geikielite (magnesium titanate) [R-3, No. 148]; RPBE; shear modulus (isotropic average) 78.3 GPa; isotropic Young's modulus 199 GPa; Poisson's ratio (polycrystalline average) 0.274; elastic tensor component C11 293 GPa; elastic tensor component C12 120 GPa; elastic tensor component C13 69.3 GPa
akimotoite (magnesium metasilicate) [R-3, No. 148]; BLYP; shear modulus (isotropic average) 112 GPa; isotropic Young's modulus 278 GPa; Poisson's ratio (polycrystalline average) 0.244; elastic tensor component C11 406 GPa; elastic tensor component C12 134 GPa; elastic tensor component C13 60.9 GPa [experimental value: shear modulus 132 GPa (ilmenite, 298 K, Voigt-Reuss-Hill average), Poisson's ratio 0.24 (akimotoite), C11 472 GPa (ilmenite, single crystal), C12 168 GPa (ilmenite structure, 298 K), C13 70 GPa (ilmenite structure, 298 K); MgSiO3 (phase not stated): Young's modulus 90 GPa (ceramic)]
rock-salt SmTe [Fm-3m], 4f electrons in the valence; revPBE; shear modulus (isotropic average) 22.3 GPa; isotropic Young's modulus 54.1 GPa; Poisson's ratio (polycrystalline average) 0.212; elastic tensor component C11 84.3 GPa; elastic tensor component C12 4.7 GPa; elastic tensor component C13 4.7 GPa
fcc Ca [Fm-3m]; revPBE+D3; shear modulus (isotropic average) 8.23 GPa; isotropic Young's modulus 21.4 GPa; Poisson's ratio (polycrystalline average) 0.297; elastic tensor component C11 22.5 GPa; elastic tensor component C12 15.0 GPa; elastic tensor component C13 15.0 GPa [experimental value: shear modulus 7.9 GPa, Young's modulus 20 GPa (fcc), Poisson's ratio 0.31 (polycrystal, 295 K), C11 27.8 GPa (inelastic neutron scattering), C12 18.2 GPa]
rhombohedral bismuth selenide; HSE06+D3; shear modulus (isotropic average) 26.7 GPa; isotropic Young's modulus 67.1 GPa; Poisson's ratio (polycrystalline average) 0.256; elastic tensor component C11 98.2 GPa; elastic tensor component C12 27.3 GPa; elastic tensor component C13 29.9 GPa [experimental value: Bi2Se3 (R-3m): Young's modulus 70 GPa (360 nm film on c-plane sapphire, nanoindentation)]
GdFeO3 [Pnma]; BLYP; shear modulus (isotropic average) 63.7 GPa; isotropic Young's modulus 168 GPa; Poisson's ratio (polycrystalline average) 0.317; elastic tensor component C11 233 GPa; elastic tensor component C12 127 GPa; elastic tensor component C13 109 GPa
AsCeRh [Pnma, No. 62]; BLYP; shear modulus (isotropic average) 24.8 GPa; isotropic Young's modulus 67.8 GPa; Poisson's ratio (polycrystalline average) 0.368; elastic tensor component C11 104 GPa; elastic tensor component C12 43.5 GPa; elastic tensor component C13 64.7 GPa
filled skutterudite Fe4LaSb12; DFT (LDA); shear modulus (isotropic average) 64.1 GPa; isotropic Young's modulus 160 GPa; Poisson's ratio (polycrystalline average) 0.250; elastic tensor component C11 230 GPa; elastic tensor component C12 45.2 GPa; elastic tensor component C13 45.2 GPa [experimental value: shear modulus 57 GPa (skutterudite, 298 K, 99% dense), Young's modulus 141 GPa (ultrasound and nanoindentation), Poisson's ratio 0.23 (skutterudite, 298 K, 99% dense)]
chalcopyrite copper gallium diselenide [I-42d, No. 122]; vdW-DF-cx; shear modulus (isotropic average) 28.2 GPa; isotropic Young's modulus 74.3 GPa; Poisson's ratio (polycrystalline average) 0.317; elastic tensor component C11 91.2 GPa; elastic tensor component C12 56.3 GPa; elastic tensor component C13 56.3 GPa
niningerite (magnesium sulfide); rev-vdW-DF2; shear modulus (isotropic average) 54.9 GPa; isotropic Young's modulus 133 GPa; Poisson's ratio (polycrystalline average) 0.210; elastic tensor component C11 148 GPa; elastic tensor component C12 40.4 GPa; elastic tensor component C13 40.4 GPa
rocksalt tin telluride [Fm-3m, No. 225]; DFT-r2SCAN; shear modulus (isotropic average) 30.4 GPa; isotropic Young's modulus 74.0 GPa; Poisson's ratio (polycrystalline average) 0.218; elastic tensor component C11 126 GPa; elastic tensor component C33 126 GPa; elastic tensor component C44 18.2 GPa [experimental value: shear modulus 20.8 GPa (isotropic average of measured elastic constants), Young's modulus 51.2 GPa (ultrasonic pulse echo), Poisson's ratio 0.267 (isotropic average of measured elastic constants), C11 112.5 GPa (298 K), C44 9.7 GPa (single crystal)]
zinc-blende BP [F-43m]; r2SCAN+D3; shear modulus (isotropic average) 177 GPa; isotropic Young's modulus 396 GPa; Poisson's ratio (polycrystalline average) 0.118; elastic tensor component C11 367 GPa; elastic tensor component C12 75.9 GPa; elastic tensor component C13 75.9 GPa [experimental value: shear modulus 157 GPa (polycrystal, derived from nanoindentation modulus and X-ray bulk modulus), Young's modulus 362 GPa (polycrystal, nanoindentation), Poisson's ratio 0.15 (polycrystal, derived from nanoindentation modulus and X-ray bulk modulus), C11 315 GPa (cubic, single crystal, 298 K), C12 100 GPa (zincblende, 298 K, Brillouin scattering)]
tiemannite (mercury selenide); HSE06+D3; shear modulus (isotropic average) 14.8 GPa; isotropic Young's modulus 40.9 GPa; Poisson's ratio (polycrystalline average) 0.382; elastic tensor component C11 68.1 GPa; elastic tensor component C12 52.7 GPa; elastic tensor component C13 52.7 GPa [experimental value: shear modulus 14.8 GPa (isotropic average of measured elastic constants), Poisson's ratio 0.361 (isotropic average of measured elastic constants), C11 62.2 GPa (ultrasonic wave velocities), C12 43.1 GPa (at 300 K, by pulse-echo sound-velocity measurements)]
Bi2MnTe4 (manganese bismuth telluride) [R-3m, No. 166]; optB88-vdW; shear modulus (isotropic average) 17.6 GPa; isotropic Young's modulus 44.7 GPa; Poisson's ratio (polycrystalline average) 0.267; elastic tensor component C11 64.0 GPa; elastic tensor component C12 22.8 GPa; elastic tensor component C13 21.4 GPa
half-Heusler CoHfSb; r2SCAN0; shear modulus (isotropic average) 102 GPa; isotropic Young's modulus 253 GPa; Poisson's ratio (polycrystalline average) 0.246; elastic tensor component C11 331 GPa; elastic tensor component C12 83.3 GPa; elastic tensor component C13 83.3 GPa [experimental value: Young's modulus 192 GPa (sound velocities)]
bixbyite indium oxide; r2SCAN+D4; shear modulus (isotropic average) 64.9 GPa; isotropic Young's modulus 173 GPa; Poisson's ratio (polycrystalline average) 0.333; elastic tensor component C11 256 GPa; elastic tensor component C12 130 GPa; elastic tensor component C13 130 GPa [experimental value: In2O3 (phase not stated): Young's modulus 160.03 GPa (film, 298 K, crystallised by plasma bombardment at -800 V bias, on glass, 30 nm indentation depth, nanoindentation)]
beta-brass (CuZn) [Pm-3m]; vdW-DF2; shear modulus (isotropic average) 17.2 GPa; isotropic Young's modulus 48.2 GPa; Poisson's ratio (polycrystalline average) 0.398; elastic tensor component C11 80.4 GPa; elastic tensor component C12 77.4 GPa; elastic tensor component C13 77.4 GPa [experimental value: shear modulus 36.9 GPa (298 K, Hill average of single-crystal elastic constants, ultrasonic), Poisson's ratio 0.356 (298 K, adiabatic, Hill average of single-crystal elastic constants, ultrasonic), C11 129.1 GPa (bcc, single crystal, ordered), C12 109.7 GPa (experiment); CuZn (bcc): Young's modulus 98.067 GPa (polycrystal)]
ceria (CeO2); vdW-DF2; shear modulus (isotropic average) 63.3 GPa; isotropic Young's modulus 167 GPa; Poisson's ratio (polycrystalline average) 0.319; elastic tensor component C11 295 GPa; elastic tensor component C12 83.5 GPa; elastic tensor component C13 83.5 GPa [experimental value: shear modulus 82.7 GPa (cubic fluorite, ceramic, ultrasonic shear sound speed and XRD density), Young's modulus 200 GPa (ceramic, 297 K), Poisson's ratio 0.3 (fluorite), C11 403 GPa (Brillouin scattering), C12 105 GPa (fluorite, single crystal, 298 K)]
CsCl-type thallium bromide; BLYP; shear modulus (isotropic average) 3.96 GPa; isotropic Young's modulus 11.0 GPa; Poisson's ratio (polycrystalline average) 0.383; elastic tensor component C11 31.0 GPa; elastic tensor component C12 7.9 GPa; elastic tensor component C13 7.9 GPa [experimental value: shear modulus 8.7 GPa, Young's modulus 24 GPa, Poisson's ratio 0.324 (CsCl type, single crystal, 293 K, Hill average of single-crystal constants, ultrasonic pulse), C11 37.8 GPa (cubic, single crystal, 293 K), C12 14.58 GPa (cubic, single crystal, 298 K)]
MnSiO3 [P21/c]; r2SCAN+rVV10; shear modulus (isotropic average) 48.6 GPa; isotropic Young's modulus 123 GPa; Poisson's ratio (polycrystalline average) 0.269; elastic tensor component C11 209 GPa; elastic tensor component C12 94.7 GPa; elastic tensor component C13 83.2 GPa
chalcopyrite ZnGeAs2 [I-42d]; rev-vdW-DF2; shear modulus (isotropic average) 37.7 GPa; isotropic Young's modulus 93.8 GPa; Poisson's ratio (polycrystalline average) 0.246; elastic tensor component C11 95.7 GPa; elastic tensor component C12 44.2 GPa; elastic tensor component C13 44.9 GPa
cubic BaSnO3 [Pm-3m]; HSE06+D3; shear modulus (isotropic average) 109 GPa; isotropic Young's modulus 270 GPa; Poisson's ratio (polycrystalline average) 0.236; elastic tensor component C11 318 GPa; elastic tensor component C12 96.3 GPa; elastic tensor component C13 96.3 GPa [experimental value: shear modulus 99.9 GPa (ceramic, 298 K, 95% dense), Young's modulus 244 GPa (cubic, ceramic, 298 K, about 95% dense), Poisson's ratio 0.22 (ceramic, 298 K, 95% dense, derived from measured E and G)]
MnB4 (manganese tetraboride) [P2_1/c, No. 14]; rev-vdW-DF2; shear modulus (isotropic average) 239 GPa; isotropic Young's modulus 557 GPa; Poisson's ratio (polycrystalline average) 0.164; elastic tensor component C11 526 GPa; elastic tensor component C12 90.3 GPa; elastic tensor component C13 104 GPa
wolframite indium tantalate [P2/c, No. 13]; r2SCAN+rVV10; shear modulus (isotropic average) 76.7 GPa; isotropic Young's modulus 203 GPa; Poisson's ratio (polycrystalline average) 0.325; elastic tensor component C11 278 GPa; elastic tensor component C12 163 GPa; elastic tensor component C13 161 GPa